Calculated properties

C₁₀H₈BrN₃O₂ [No. 11] by rVV10 (remark: doubtful: the k-points may have missed a band edge, or a crossing of bands) → direction-averaged hole mass mh (harmonic mean) 4.748 m₀
cinnabar (HgS) [P3221], +1.5% shear strain between [1-100] and [11-20] by rev-vdW-DF2 → direction-averaged hole mass mh (harmonic mean) 1.044 m₀, elastic strain energy 0.247 meV per atom, shear stress 0.219 GPa
Ba2Mg2AsSbF2 [P4mm] by optB88-vdW (remark: doubtful) → direction-averaged hole mass mh (harmonic mean) 0.483 m₀
Sn₅S₄Se₆ [No. 12] by r²SCAN+D3(BJ) → direction-averaged hole mass mh (harmonic mean) 0.474 m₀
Al8PAs5Sb2 [R3m], +0.5% biaxial strain in the (11-20) plane by PBEsol → direction-averaged hole mass mh (harmonic mean) 0.270 m₀, elastic strain energy 0.491 meV per atom, average of the two in-plane principal stresses (tension taken as positive) 0.690 GPa
SrB₂S₄ [No. 148], biaxially strained by +3% in the (0001) plane, cell otherwise fixed by r2SCAN → direction-averaged hole mass mh (harmonic mean) 1.880 m₀, elastic strain energy 12.67 meV per atom, average of the two in-plane principal stresses (tension taken as positive) 2.802 GPa
Mg₃Cd₄S₆Se [No. 160] by r2SCAN → direction-averaged hole mass mh (harmonic mean) 0.575 m₀
GaInSSe, two-dimensional crystal, strained +0.75% along both in-plane axes by WC → direction-averaged hole mass mh (harmonic mean) 0.614 m₀
PbC₂O₄ [No. 15], biaxial ε∥ = +1.6%, (010) plane by r²SCAN+rVV10 (remark: doubtful) → direction-averaged hole mass mh (harmonic mean) 1.644 m₀
GaLiSTe [No. 9] by LAK (remark: doubtful) → direction-averaged hole mass mh (harmonic mean) 0.835 m₀
3R-WS₂ [No. 160], [1-100], [11-20] shear strain component = +4.5% by rev-vdW-DF2 → direction-averaged hole mass mh (harmonic mean) 0.676 m₀, elastic strain energy 10.69 meV per atom, shear stress 4.220 GPa; vs measured: WS2 (single layer, P63/mmc): hole mass = 0.39 m_e (monolayer, film, 300 K, parabolic fit of ARPES bands)
FeSbTe [No. 14] by PBEsol → direction-averaged hole mass mh (harmonic mean) 0.693 m₀
CuCs₂BrCl₆ [No. 139] by HLE17 (remark: doubtful) → direction-averaged hole mass mh (harmonic mean) 1.098 m₀
SiSn [No. 82], biaxial ε∥ = -1.6%, (001) plane by r2SCAN → direction-averaged hole mass mh (harmonic mean) 0.129 m₀, elastic strain energy 5.097 meV per atom, average of the two in-plane principal stresses (tension taken as positive) -1.931 GPa
AuNaO₂ [No. 63], under uniaxial strain of +1% in the [010] direction by r2SCAN (remark: doubtful) → direction-averaged hole mass mh (harmonic mean) 2.026 m₀
GaInNa₂Te₄ [No. 38] by PBEsol (remark: doubtful) → direction-averaged hole mass mh (harmonic mean) 0.965 m₀
SnGe6Se3Te4 [R3m] by rev-vdW-DF2 (remark: doubtful: the gap is so narrow that the bands may be inverted) → direction-averaged hole mass mh (harmonic mean) 0.666 m₀
C₆H₆BFO₂ [No. 14], biaxial ε∥ = +1%, (010) plane by rVV10 (remark: doubtful) → direction-averaged hole mass mh (harmonic mean) 3.849 m₀
Pb3Si3N8 [P-6] by r2SCAN (remark: doubtful) → direction-averaged hole mass mh (harmonic mean) 1.489 m₀
TlCu2BiCl6 [R-3] by PBEsol (remark: doubtful) → direction-averaged hole mass mh (harmonic mean) 2.781 m₀
CuYF₆ [No. 166] by LDA+U (remark: doubtful) → direction-averaged hole mass mh (harmonic mean) 2.413 m₀
Ba2ScBiSn2O9 [Cmmm] by r2SCAN (remark: doubtful) → direction-averaged hole mass mh (harmonic mean) 1.484 m₀
CdB₂O₄ [No. 87], at the lattice parameters of MgB₂O₄ by r2SCAN → direction-averaged hole mass mh (harmonic mean) 1.397 m₀
CuBGe₄N₄ [No. 215] by r2SCAN → direction-averaged hole mass mh (harmonic mean) 0.930 m₀
K2NiF4-type Rb2ZnF4 [I4/mmm] by PBEsol → direction-averaged hole mass mh (harmonic mean) 1.247 m₀
CSe₂ [No. 64] by r²SCAN+rVV10 → direction-averaged hole mass mh (harmonic mean) 1.053 m₀
Mg₂Sn₂PbTe₅ [No. 107] by r2SCAN → direction-averaged hole mass mh (harmonic mean) 0.127 m₀
YBaO₆I [No. 149] by PBEsol → direction-averaged hole mass mh (harmonic mean) 1.450 m₀
BiInNa₂I₆ [No. 146], biaxial ε∥ = -1%, (0001) plane by LDA → direction-averaged hole mass mh (harmonic mean) 0.466 m₀
wurtzite AlAs [P63mc], -2% uniaxial strain along [0001] by rVV10 → direction-averaged hole mass mh (harmonic mean) 0.239 m₀, elastic strain energy 3.994 meV per atom, uniaxial tensile stress (negative in compression) -2.662 GPa
Mg2HfZrN4 [P2/m] by GLLB-SC → direction-averaged hole mass mh (harmonic mean) 0.572 m₀
Mg₄CdSeTe₄ [No. 44] by r²SCAN+rVV10 → direction-averaged hole mass mh (harmonic mean) 0.476 m₀